Computed values

Pd3Al2 [I4/mmm, no. 139]; PBEsol with the coupling to phonons; Sommerfeld coefficient: 4.71 mJ/(mol K²)
β-SeO2 [Pmc21]; r2SCAN+rVV10; volume: 14 Å^3/atom [observed: SeO2 (P42/mbc): volume = 14.58 Å³/atom (139 K, diffraction)]